Computed values

Formula; Symmetry; Case; Method; Remark; Highest-frequency Γ mode without LO–TO splitting [cm-1]; expt.
tetragonal CuRuTi₂; #123; -; HSE06; without LO-TO splitting; 308; -
rhombohedral Br₆NiRa; #166; -; PET-MAD-S 1.6 (machine-learned potential); without LO-TO splitting; 261; -
WNi3In2; P4/mmm; -; HSE06; without LO-TO splitting; 218; -
hexagonal TaZr₂; #191; -; HSE06; without LO-TO splitting; 179; -
monoclinic CoSi; #12; -; PBEsol; without LO-TO splitting; 438; CoSi (B20 cubic, P213): highest zone-centre phonon = 423.4 cm⁻¹ (single crystal, 40 K, inelastic neutron scattering)
β-MgAgSb; P4/nmm; +2.25% biaxial strain in the (100) plane, other dimensions held; HSE06; without LO-TO splitting; 186; -
Ba2In2O5; Ima2; -1.2% uniaxial strain along [100]; r2SCAN; without LO-TO splitting; 637; -
rhombohedral La₂MgO₆Sn; #148; -; HISS; without LO-TO splitting; 723; La2MgO6Sn (P21/c): highest zone-centre phonon = 668.6 cm⁻¹ (powder, Raman)
CaCu; Cmcm; -; PBEsol; without LO-TO splitting; 202; -
cubic Pt₃Rh; #221; -; PET-OMat-S (machine-learned potential); without LO-TO splitting; 194; -
hexagonal HfMo₂S₈W; #187; lattice parameters set to WTiMo₂S₈ values; r²SCAN+D3(BJ); without LO-TO splitting; 467; -
PdHgF6; R-3; -; PET-OMat-S (machine-learned potential); without LO-TO splitting; 535; -
tetragonal AsBaPt₂; #122; P = 0.5 GPa; PBEsol; without LO-TO splitting; 327; -
monoclinic AgO₂Sr; #12; uniaxial strain ε = +1.2% along [001]; r²SCAN+D3(BJ); without LO-TO splitting; 516; -
tetragonal Au₄Hf; #87; ε = +1% along [001], all other strain components zero; PBEsol; without LO-TO splitting; 138; -
ZnCdO2; P4/mmm; +3.6% uniaxial strain along [001]; HSE06; without LO-TO splitting; 433; -
orthorhombic GaNi₄Sc; #65; -; HSE06; without LO-TO splitting; 359; -
Zr3TiS8; R-3m; -; r²SCAN+D3(BJ); without LO-TO splitting; 340; -
tetragonal Ir₂VZn; #123; -; PBEsol; without LO-TO splitting; 293; -
monoclinic As₃Ga₂Na₆P; #8; -; PET-OMat-S (machine-learned potential); without LO-TO splitting; 276; -
tetragonal NiTi₂; #139; lattice parameters set to Ti₂Pd values; LDA; without LO-TO splitting; 290; -
orthorhombic HgPb₃Sn₂Te₆; #38; -; PBEsol; without LO-TO splitting; 107; -
orthorhombic Al₃GaMo₄Zr₄; #38; (001) biaxial strain, ε = +2.4%; r2SCAN; without LO-TO splitting; 346; -
rhombohedral Cr₃N₂; #166; -; HSE06; without LO-TO splitting; 677; -
hexagonal CdTe; #194; -; PBEsol; without LO-TO splitting; 124; CdTe (F-43m): highest zone-centre phonon = 141 cm⁻¹ (Raman scattering)
orthorhombic ScSi₂; #63; -; r2SCAN; without LO-TO splitting; 454; -
monoclinic AgCaS₃Y; #12; -; HSE06; without LO-TO splitting; 323; -
InO₄V-I; -; -; HSE06; without LO-TO splitting; 1005; InO4V (Cmcm): highest zone-centre phonon = 918 cm⁻¹ (Raman)
cubic CoMoNbTi; #216; -; r2SCAN; without LO-TO splitting; 254; -
cubic K₂LiSb; #216; -; MACE-MPA-0 (machine-learned potential); without LO-TO splitting; 211; -
tetragonal AgSn₂Y; #123; -; PBEsol; without LO-TO splitting; 192; -
hexagonal Cl₃P; #173; P = 0.5 GPa; r²SCAN+D3(BJ); without LO-TO splitting; 500; -